| Formula | Space group | Case | Theory | Remark | Result | expt. |
|---|---|---|---|---|---|---|
| NiAg3In8 | C2 | - | PET-OMat-S (machine-learned potential) | - | Hill-averaged shear modulus G_H 8.49 GPa; Hill Young's modulus E_H 24.18 GPa | - |
| ordered Mg0.25Hg0.75O | Pm | - | revTPSS | - | calculated E_gap 0.00 eV | - |
| PdNi2 | P-3m1 | +1% uniaxial strain along [0001] | PBEsol | doubtful: the run may have ended in a false, metastable or unconverged electronic or spin state | DOS within ~0.2 eV of E_F 1.192 states/eV per atom; Fermi-surface average of v_F 2.775 10⁵ m/s; largest local magnetic moment (spin contribution) 0.000 μB; E(ε) − E(0) 2.976 meV atom⁻¹; uniaxial stress σ (positive in tension) 32.84 GPa | - |
| Ir3Rh | C2/m | +3.38% shear strain between [100] and [010] | MACE-MPA-0 (machine-learned potential) | - | E(ε) − E(0) 9.367 meV atom⁻¹; shearing stress (τ) 6.191 GPa | - |
| Sr2ZnN2 | I4/mmm | -1% biaxial strain in the (100) plane | LDA | doubtful | CBM effective mass 0.56 mₑ | - |
| WSn2S6 | - | isolated sheet | LDA | - | work function 6.37 eV | - |
| AuPTe2O8 | P2 | - | PBEsol | - | volume per atom 15.4 Å^3/atom | - |
| FeCoB2 | Pmn21 | +1.5% biaxial strain in the (001) plane, other dimensions held | PET-OMat-S (machine-learned potential) | - | E(ε) − E(0) 6.576 meV atom⁻¹; mean in-plane stress σ_∥ (positive = tensile) 8.586 GPa | - |
| fluorite CdF2 | Fm-3m | - | r2SCAN | - | heat of formation -2.48 eV atom⁻¹ | formation enthalpy = -700 kJ/mol (298 K, thermochemical tables) |
| Sc2GaN3 | P-3m1 | at 3 GPa | PBEsol | - | calculated E_gap 0.72 eV | - |
| ZnGaPS | R3m | - | LDA | - | volume per atom 19.4 Å^3/atom | - |
| Li2AgTl | Fm-3m | on the lattice of Li2AgSn | PBEsol | - | DOS within ~0.2 eV of E_F 0.296 states/eV per atom; Fermi-surface average of v_F 11.09 10⁵ m/s | - |
| NaCl-type MgSe | - | +2.4% biaxial strain in the (111) plane, other dimensions held | PBEsol | - | static k value 21.2 | - |
| Sn3Ge4Te7 | C2/m | -3% biaxial strain in the (010) plane | r2SCAN | - | cell parameter a 18.36 Å; unit cell dimension b 4.405 Å; c 10.35 Å; ρ_calc 6.591 g/cm³; mean NN distance 2.960 Å; shortest bond length from Ge to its first coordination sphere 2.904 Å | - |
| alpha-CdSO4 | Pmn21 | +3% biaxial strain in the (001) plane | r2SCAN | - | volume per atom 12.7 Å^3/atom | unstrained CdSO4 (Pmn21): volume = 12.12 Å³/atom (diffraction) |
| ordered NiIn1.5Al0.5 | Cmmm | - | AM05 | - | heat of formation -0.08 eV atom⁻¹ | - |
| ordered CdSe0.5Te0.5 | P3m1 | -3% uniaxial strain along [1-100] | PBEsol | - | average transverse strain 1.057 % | - |
| WNbVSi6 | P2 | - | PBE | - | shortest bond length from Nb to its first coordination sphere 2.583 Å; distance from Nb to its farthest first-shell neighbor 2.740 Å | - |
| hexagonal WSi2 | - | -1.5% biaxial strain in the (0001) plane | MACE-MPA-0+D3(BJ) (machine-learned potential) | - | E(ε) − E(0) 11.70 meV atom⁻¹; mean in-plane stress σ_∥ (positive = tensile) -9.790 GPa | - |
| beta-Sn3N4 | P63/m | -1.5% uniaxial strain along [0001] | PBEsol | - | volume per atom 16.5 Å^3/atom | - |
| rock-salt SrSe | Fm-3m | - | PET-MAD-S 1.6+D3(BJ) (machine-learned potential) | - | Hill-averaged shear modulus G_H 31.59 GPa; Hill Young's modulus E_H 77.11 GPa; elastic stiffness constant C11 109.4 GPa; elastic stiffness constant C12 14.26 GPa; elastic stiffness constant C44 23.89 GPa; Poisson's ratio ν_H in the Hill approximation 0.220 | - |
| MnFe2Ni9 | Cmmm | -1.5% biaxial strain in the (100) plane | PET-OMat-S (machine-learned potential) | - | E(ε) − E(0) 5.723 meV atom⁻¹; mean in-plane stress σ_∥ (positive = tensile) -5.585 GPa | - |
| Li2AuP | P63/mmc | - | r2SCAN | - | volume per atom 15.3 Å^3/atom | - |
| ZrAlN | P31m | - | MACE-MPA-0 (machine-learned potential) | - | heat of formation -0.81 eV atom⁻¹ | - |